{"formula": "Pb5SnS5Se", "sg": "Pm, No. 6", "case": "neutral S vacancy (V_S) (site 3 of 5), supercell size: 24 atoms, reference: pure elements", "xc": "LDA", "remark": "doubtful: it includes the strain energy of another functional's geometry", "formation enthalpy [eV]": 2.44}
{"formula": "EuAgP", "sg": "P63/mmc, No. 194", "case": "neutral N interstitial (N_i), periodic cell with 24 atoms", "xc": "PBEsol", "remark": "doubtful", "density of states within about 0.4 eV of the Fermi energy [states/eV per atom]": 2.180}
{"formula": "cubic BaF2", "sg": "Fm-3m, No. 225", "case": "neutral H interstitial (H_i), periodic cell with 24 atoms", "lab value": "undoped BaF2 (Fm-3m): band gap = 10.6 eV (probably a direct gap, at 298 K, by two-photon absorption)", "xc": "r²SCAN", "calculated largest energy gap near the Fermi level [eV]": 3.912, "calculated highest occupied to lowest unoccupied eigenvalue gap [eV]": 3.912}
{"formula": "Ba3AuGa", "sg": "Fmmm, No. 69", "case": "neutral Ba vacancy (V_Ba) (4-fold site), periodic cell with 30 atoms", "xc": "r²SCAN", "average outward relaxation of the first-neighbor shell around the defect [Å]": 0.107, "maximum atomic displacement in the host lattice [Å]": 0.751}
{"formula": "Cr3Fe2Ir4", "sg": "Immm, No. 71", "xc": "r²SCAN", "remark": "not the ground state; doubtful", "density of states within about 0.4 eV of the Fermi energy [states/eV per atom]": 0.710, "degree of spin polarisation around EF [%]": 24.44, "shear modulus (VRH average) [GPa]": 130.9, "Hill Young's modulus EH [GPa]": 328.6, "largest single-site spin moment (m_max) [μB]": 3.045, "Poisson's ratio (Hill)": 0.255}
{"formula": "Cu3Au-type MnPt3 (311)", "case": "7.0-Å-thick slab", "xc": "PBEsol", "density of states within about 0.2 eV of the Fermi energy [states/eV per atom]": 1.029, "degree of spin polarisation around EF [%]": 13.01, "largest single-site spin moment (m_max) [μB]": 4.052}
{"formula": "Sc2PtSn (010)", "sg": "P21/m, No. 11", "case": "8.8-Å-thick slab", "xc": "r2SCAN+SOC", "workfunction [eV]": 3.81}
{"formula": "Ta2S3", "sg": "P21/m, No. 11", "xc": "r²SCAN", "lattice constant a [Å]": 6.218, "b [Å]": 3.315, "lattice parameter c [Å]": 8.866, "density [g/cc]": 8.539, "mean NN distance [Å]": 2.450, "interaxial angle β in the conventional cell [°]": 102.9}